First-principles data

HSE06+SOC run on BaCa2Sb2 [P-3m1] finished: undoped conductivity over relaxation time (a, 900 K) = 0.00046 ×10¹⁸ per Ω m s, undoped conductivity over relaxation time (c, 900 K) = 0.00032 ×10¹⁸ per Ω m s
r²SCAN run on chalcopyrite ZnSiAs2 [I-42d] finished: mean static permittivity = 12.6, mean polar phonon = 37 meV, mean phonon = 27 meV
r²SCAN+rVV10 run on CuAu-ordered CuAlSe2 [P-4m2] finished: calculated band gap = 1.5 eV [lab value: CuAlSe2 (I-42d): band gap = 2.67 eV (295 K)]
r²SCAN+SOC run on orthorhombic strontium palladium platinum oxide (SrPdPt2O6) [Cmmm], conduction electrons (remark: The undoped crystal's own electrons and holes change the coefficient by 10 μV/K or more up to 10¹⁸ per cm³ at 300 K, up to 10²⁰ at 600 K and up to 10²⁰ at 900 K, and the second set's often at heavier doping and lower temperature too. Those values, of which some even have their sign reversed, hang on the gap, and on giving electrons and holes the same relaxation time. r2SCAN usually makes a gap too narrow. HSE06 gives these bands a gap of 1.67 eV) finished: Seebeck coefficient at 900 K (doping 1e+18 per cm³) = 12 μV/K, Seebeck coefficient at 900 K (doping 1e+19 per cm³) = -11 μV/K, Seebeck coefficient at 900 K (doping 1e+20 per cm³) = -176 μV/K, Seebeck coefficient at 900 K (doping 1e+21 per cm³) = -165 μV/K
r²SCAN+U and HSE06 run on orthorhombic titanium vanadium oxide (Ti3VO8) [C222] (remark: has imaginary modes) finished: electronic permittivity = 5.21, refractive index = 2.28, birefringence = 0.301, reflectance below the gap = 0.153, electronic polarisability = 19.2 Å³ per formula unit, highest polar longitudinal frequency = 822 cm-1
r²SCAN+SOC run on orthorhombic WO3 (tungsten(VI) oxide) [Cmcm], conduction electrons finished: Seebeck coefficient at 300 K (doping 1e+18 per cm³) = -425 μV/K, Seebeck coefficient at 300 K (doping 1e+19 per cm³) = -240 μV/K, Seebeck coefficient at 300 K (doping 1e+20 per cm³) = -132 μV/K, Seebeck coefficient at 300 K (doping 1e+21 per cm³) = -42 μV/K
HSE run on cubic Dy-Cu-In compound DyCu4In [F-43m], conduction electrons finished: Seebeck coefficient at 600 K (doping 1e+18 per cm³) = 21 μV/K, Seebeck coefficient at 600 K (doping 1e+19 per cm³) = 16 μV/K, Seebeck coefficient at 600 K (doping 1e+20 per cm³) = -27 μV/K
r²SCAN run on monoclinic yttrium tin fluoride (YSnF7) [P21/c], evaluated at temperature T = 600 K finished: frequency below which heat is carried (50%) = 43 cm-1, frequency below which heat is carried (90%) = 197 cm-1
r²SCAN run on ABW-type RbAlSiO4 finished: static permittivity = 7
r²SCAN+U run on K2UF6 [P-62m] finished: mean on site force constant (K) = 50 N/m, mean on site force constant (U) = 371 N/m, mean on site force constant (F) = 89 N/m
r²SCAN+rVV10 run on triclinic SrPS4 [P-1], evaluated at temperature T = 300 K finished: lattice thermal conductivity = 1.0 W/(m K), isotopically pure lattice thermal conductivity = 1.0 W/(m K), lattice thermal conductivity in 100 nm grains = 0.86 W/(m K), lattice thermal diffusivity = 0.71 mm²/s, isochoric heat capacity = 1.44 MJ/(m³ K), heat capacity weighted anharmonic linewidth percent of frequency = 4.5
r²SCAN+U+rVV10 run on InCrF4 [C2/m], at 300 K finished: frequency below which heat is carried (50%) = 91 cm-1, frequency below which heat is carried (90%) = 478 cm-1
HSE06+SOC run on triclinic KYHP3O10 [P-1], holes (remark: The holes are so heavy that they may hop rather than move in bands, which the calculation assumes) finished: Seebeck coefficient at 900 K (doping 1e+18 per cm³) = 769 μV/K, Seebeck coefficient at 900 K (doping 1e+19 per cm³) = 571 μV/K, Seebeck coefficient at 900 K (doping 1e+20 per cm³) = 372 μV/K, Seebeck coefficient at 900 K (doping 1e+21 per cm³) = 172 μV/K
r²SCAN+SOC run on monoclinic SrZr(AsO4)2 [C2/m], holes finished: highest power factor over relaxation time (300 K) = 14 ×10¹⁰ W/(m K² s), highest power factor over relaxation time (600 K) = 20 ×10¹⁰ W/(m K² s), highest power factor over relaxation time (900 K) = 24 ×10¹⁰ W/(m K² s)
r²SCAN run on hexagonal hafnium aluminum nitride (Hf5Al3N) [P63/mcm] (remark: has imaginary modes) finished: most imaginary phonon frequency = -26 cm-1, highest phonon frequency = 579 cm-1
r²SCAN run on monoclinic Zn2Si2As3P [C2] finished: refractive indices for light polarised (along b) = 3.243, refractive indices for light polarised (at θ = 17° from z and φ = 180° from x) = 3.244, refractive indices for light polarised (at θ = 73° from z and φ = 0° from x) = 3.274
r²SCAN run on monoclinic B3AsO6 [C2] (remark: signs depend on the cell's orientation) finished: electrons' part of the Pockels coefficient (r43) = -0.37 pm/V, electrons' part of the Pockels coefficient (r63) = 0.47 pm/V, electrons' part of the Pockels coefficient (r41) = 0.51 pm/V, electrons' part of the Pockels coefficient (r61) = 0.24 pm/V, electrons' part of the Pockels coefficient (r32) = -0.27 pm/V, electrons' part of the Pockels coefficient (r12) = 0.24 pm/V
r²SCAN+rVV10 run on MnAsSe4 [C2/m] finished: highest mode slope = 2.7 cm-1/GPa, highest mode Gruneisen parameter = 0.28, least Gruneisen parameter of modes from 50 cm-1 = -0.2, bulk modulus = 30 GPa
r²SCAN run on AgCuS [Cmcm] finished: spontaneous polarisation = 0.0 μC/cm²
r²SCAN run on tetragonal silver cadmium aluminum sulfide (AgCd2AlS4) [I-42m] finished: rms displacement at 298 K (Ag, c) = 0.183 Å, rms displacement at 298 K (Ag, perpendicular to c) = 0.163 Å, rms displacement at 298 K (Cd, c) = 0.133 Å, rms displacement at 298 K (Cd, perpendicular to c) = 0.128 Å, rms displacement at 298 K (Al, c) = 0.100 Å, rms displacement at 298 K (Al, perpendicular to c) = 0.103 Å
r²SCAN+SOC run on cadmium silicon phosphide chalcopyrite, holes finished: highest power factor over relaxation time (with a coefficient of at least 100 microvolt per K, 300 K) = 29 ×10¹⁰ W/(m K² s)
r²SCAN run on monoclinic AgCuPO4 [P21/c] finished: rms displacement at 298 K (P, a) = 0.082 Å, rms displacement at 298 K (P, b) = 0.070 Å, rms displacement at 298 K (P, c) = 0.080 Å, rms displacement at 298 K (O, a) = 0.110 Å, rms displacement at 298 K (O, b) = 0.102 Å, rms displacement at 298 K (O, c) = 0.104 Å
r²SCAN run on orthorhombic BiAl2SbO8 [Cmmm] finished: rms displacement at 298 K (Sb, a) = 0.048 Å, rms displacement at 298 K (Sb, b) = 0.056 Å, rms displacement at 298 K (Sb, c) = 0.043 Å, rms displacement at 298 K (O, a) = 0.074 Å, rms displacement at 298 K (O, b) = 0.071 Å, rms displacement at 298 K (O, c) = 0.062 Å
r²SCAN run on orthorhombic Cu2ZnSiS4 (copper zinc silicon sulfide) [Pmn21] finished: elastic constant (C44) = 33.2 GPa, elastic constant (C55) = 32.9 GPa, elastic constant (C66) = 35.9 GPa
r²SCAN+SOC run on hexagonal calcium magnesium copper phosphide (Ca2Mg2CuP3) [P63/mmc], conduction electrons (remark: The undoped crystal's own electrons and holes change the coefficient by 10 μV/K or more up to 10¹⁹ per cm³ at 900 K, and the second set's often at heavier doping and lower temperature too. Those values hang on the gap, and on giving electrons and holes the same relaxation time. r2SCAN usually makes a gap too narrow. HSE06 gives these bands a gap of 1.15 eV) finished: Seebeck coefficient at 600 K (doping 1e+18 per cm³) = -593 μV/K, Seebeck coefficient at 600 K (doping 1e+19 per cm³) = -402 μV/K, Seebeck coefficient at 600 K (doping 1e+20 per cm³) = -212 μV/K, Seebeck coefficient at 600 K (doping 1e+21 per cm³) = -86 μV/K
r²SCAN+SOC run on HfW2O8 [P213], holes (remark: The holes are so heavy that they may hop rather than move in bands, which the calculation assumes) finished: Seebeck coefficient at 300 K (doping 1e+18 per cm³) = 757 μV/K, Seebeck coefficient at 300 K (doping 1e+19 per cm³) = 559 μV/K, Seebeck coefficient at 300 K (doping 1e+20 per cm³) = 361 μV/K, Seebeck coefficient at 300 K (doping 1e+21 per cm³) = 167 μV/K
r²SCAN run on ZnGaAlSe4 [I-4] finished: strongest Raman line = 140 cm-1, strongest Raman line percent of area = 64, strongest Raman line efficiency = 1900 ×10⁻⁹ per cm per sr, total Raman efficiency = 2900 ×10⁻⁹ per cm per sr, mean electronic permittivity = 6.14
r²SCAN run on HfO2 [Pca21] finished: mean linear thermal expansion (1000 K) = 8.6 ppm/K, mean linear thermal expansion (1300 K) = 8.6 ppm/K
r²SCAN run on KGdW2O8 [C2/c] finished: rms displacement at 298 K (K, a) = 0.135 Å, rms displacement at 298 K (K, b) = 0.127 Å, rms displacement at 298 K (K, c) = 0.133 Å, rms displacement at 298 K (Gd, a) = 0.077 Å, rms displacement at 298 K (Gd, b) = 0.064 Å, rms displacement at 298 K (Gd, c) = 0.069 Å
HSE06+SOC run on orthorhombic SrNbO2N (strontium niobium oxynitride) [Ima2] finished: undoped Seebeck coefficient (a, 900 K) = -61 μV/K, undoped Seebeck coefficient (b, 900 K) = -563 μV/K, undoped Seebeck coefficient (c, 900 K) = -691 μV/K
HSE06+SOC run on Sr5Bi2O2 [P4/mmm] finished: undoped conductivity over relaxation time (a, 300 K) = 3.9e-06 ×10¹⁸ per Ω m s, undoped conductivity over relaxation time (a, 600 K) = 0.0047 ×10¹⁸ per Ω m s, undoped conductivity over relaxation time (a, 900 K) = 0.065 ×10¹⁸ per Ω m s, undoped conductivity over relaxation time (c, 300 K) = 5.7e-06 ×10¹⁸ per Ω m s, undoped conductivity over relaxation time (c, 600 K) = 0.0082 ×10¹⁸ per Ω m s, undoped conductivity over relaxation time (c, 900 K) = 0.12 ×10¹⁸ per Ω m s
r²SCAN+rVV10 run on tetragonal silver titanium selenide (Ag4TiSe4) [I-42m] (remark: has imaginary modes; without LO-TO splitting) finished: top optical phonon = 304 cm⁻¹